Computed values

Fe3Ga in Pm-3m, on the lattice of Fe3Si; PBEsol (remark: without LO-TO splitting); highest Γ-point phonon frequency 341 1/cm
TaV2 Laves phase in Fd-3m, cubic, ε_[001] = +2%, uniaxial; r²SCAN (remark: without LO-TO splitting); highest Γ-point phonon frequency 355 1/cm
wurtzite aluminum nitride; PET-OMAD-S (machine-learned potential) (remark: without LO-TO splitting); highest Γ-point phonon frequency 712 1/cm; vs experiment: AlN (F-43m): highest zone-centre phonon 646 cm⁻¹ (film, infrared spectroscopic ellipsometry)
Sb4SeS5 in P2_1/m, monoclinic; PBEsol (remark: without LO-TO splitting); highest Γ-point phonon frequency 317 1/cm
alpha-molybdenum disilicide, ε_[001] = -2.4%, uniaxial; PBE (remark: without LO-TO splitting); highest Γ-point phonon frequency 458 1/cm; vs experiment: unstrained MoSi2 (I4/mmm): highest zone-centre phonon 440 cm⁻¹ (Raman scattering)
CuAu-ordered GaAlN2 in P-4m2, +2% biaxial strain in the (001) plane, other dimensions held; MACE-MPA-0+D3(BJ) (machine-learned potential) (remark: without LO-TO splitting); highest Γ-point phonon frequency 671 1/cm
Na3NbO8 in I-42m, tetragonal; SevenNet-l3i5 (machine-learned potential) (remark: without LO-TO splitting); highest Γ-point phonon frequency 938 1/cm
zirconium nitride chloride, isolated sheet, ΔL/L0 = +1.5% along the in-plane direction orthogonal to a shortest lattice vector, other dimensions clamped; PBEsol (remark: without LO-TO splitting); highest Γ-point phonon frequency 661 1/cm
c-boron phosphide; PET-MAD-S 1.6 (machine-learned potential) (remark: without LO-TO splitting); highest Γ-point phonon frequency 803 1/cm; vs experiment: highest zone-centre phonon 794 cm⁻¹ (zinc blende, 300 K, Raman scattering)
RhCo in P-6m2, hexagonal; SevenNet-l3i5 (machine-learned potential) (remark: without LO-TO splitting); highest Γ-point phonon frequency 315 1/cm
Cu3IBr2 in P-3m1; LDA (remark: without LO-TO splitting); highest Γ-point phonon frequency 145 1/cm
Pb5SSe4 in R3m; LDA (remark: without LO-TO splitting); highest Γ-point phonon frequency 259 1/cm
Cs2Zn3N2O in P6/mmm, hexagonal; SevenNet-l3i5 (machine-learned potential) (remark: without LO-TO splitting); highest Γ-point phonon frequency 759 1/cm
B2 ScRu in Pm-3m, +1% biaxial strain in the (111) plane; LDA (remark: without LO-TO splitting); highest Γ-point phonon frequency 231 1/cm
InAlO3 in Pm-3m, cubic; MACE-MPA-0 (machine-learned potential) (remark: without LO-TO splitting); highest Γ-point phonon frequency 682 1/cm
rock-salt titanium nitride in Fm-3m, cubic; LDA (remark: without LO-TO splitting); highest Γ-point phonon frequency 553 1/cm
Ge5Si3 in P3m1, trigonal; PBE (remark: without LO-TO splitting); highest Γ-point phonon frequency 456 1/cm
InGaAsSb in P3m1, +4.5% shear strain between [0001] and [1-100]; PBEsol (remark: without LO-TO splitting); highest Γ-point phonon frequency 237 1/cm
TaTiMo2 in P2/m, monoclinic; PBE (remark: without LO-TO splitting); highest Γ-point phonon frequency 264 1/cm
In3ScO6 in R3; PBE (remark: without LO-TO splitting); highest Γ-point phonon frequency 583 1/cm
HfVN2 in Pmmn, orthorhombic; r²SCAN (remark: without LO-TO splitting); highest Γ-point phonon frequency 682 1/cm
Ru3Rh in P-6m2, hexagonal, -1.5% biaxial strain parallel to (0001); PBE (remark: without LO-TO splitting); highest Γ-point phonon frequency 254 1/cm
Sc2InGaSe6 in R3, rhombohedral; SevenNet-0 (machine-learned potential) (remark: without LO-TO splitting); highest Γ-point phonon frequency 217 1/cm
Ga4C in Pm-3m; MACE-MPA-0 (machine-learned potential) (remark: without LO-TO splitting); highest Γ-point phonon frequency 342 1/cm